Computed values

trigonal Te (P3121), +1.5% shear strain between [1-100] and [0001] / PBE+D3(BJ) (remark: doubtful: the gap is so narrow that the bands may be crossed or inverted) / calculated band gap: 0.02 eV; vs measured: unstrained Te (P3221): band gap 0.33 eV
vacancy-ordered double perovskite Cs2TiCl6, P = 3 GPa / GGA-PBEsol / calculated smallest direct gap: 2.173 eV
Ag, P = 9 GPa / GGA-PBE / calculated band gap: 0.00 eV; vs measured: Ag (Fm-3m) at ambient pressure: band gap 0 eV (a metal, no gap)
MnCoNi6 (P4/mmm) / SevenNet-l3i5 (machine-learned potential) / volume: 11.1 Å³ per atom
Zr2TiMoN4 (I-4m2), (001) in-plane biaxial strain of -2% / r²SCAN / calculated band gap: 0.00 eV
ordered In0.5Al0.5Bi (P3m1) / PET-OMAD-S (machine-learned potential) / lowest optical phonon at the zone centre (negative if imaginary): 25.96 cm⁻¹
BSc2N3 (P3m1) / LDA / electron effective mass: 1.16 electron masses
ordered Sn0.25Si0.75O2 (P3), at the lattice parameters of GeSi3O8 / r²SCAN / calculated band gap: 4.16 eV
In4N3F3 (C2) / PET-MAD-S 1.6 (machine-learned potential) / formation energy: -1.09 eV per atom
HgS (P63mc) / GGA-PBEsol / density: 7.566 g/cm³ / mean distance to the nearest neighbour: 2.549 Å / lattice constant a: 4.165 Å / lattice constant c: 27.20 Å / mean distance from the Hg site to its 4 nearest neighbours: 2.550 Å; vs measured: HgS (trigonal, red, P3121): density 8.1 g/cm³ (293 K)
beta-H2CdO2, (0001) in-plane biaxial strain of -0.5% / LDA / volume: 9.3 Å³ per atom; vs measured: unstrained H2CdO2 (Cm): volume 9.85 Å³/atom (diffraction)
LaLuAl2O6 (R32) / LDA / lowest optical phonon at the zone centre (negative if imaginary): -132.5 cm⁻¹ / mean electronic relative permittivity: 4.352 / long-wavelength refractive index (mean over directions): 2.086 / birefringence (extraordinary less ordinary index): -0.041
NbCo2Pt (P4/mmm), -2% uniaxial strain along [110] / GGA-PBEsol / volume: 12.7 Å³ per atom
Fe9CoPtPd (Pm), uniaxially strained by -1.6% along [001] / EAM (force field) / volume: 11.7 Å³ per atom
La3SnVO8 (Cmcm) / PBE+U / magnetic moment: 0.00 μB per atom
ZnTe, (001) in-plane biaxial strain of +1% / r2SCAN+D3(BJ) / volume: 28.3 Å³ per atom; vs measured: unstrained ZnTe (F-43m): volume 28.22 Å³/atom (diffraction)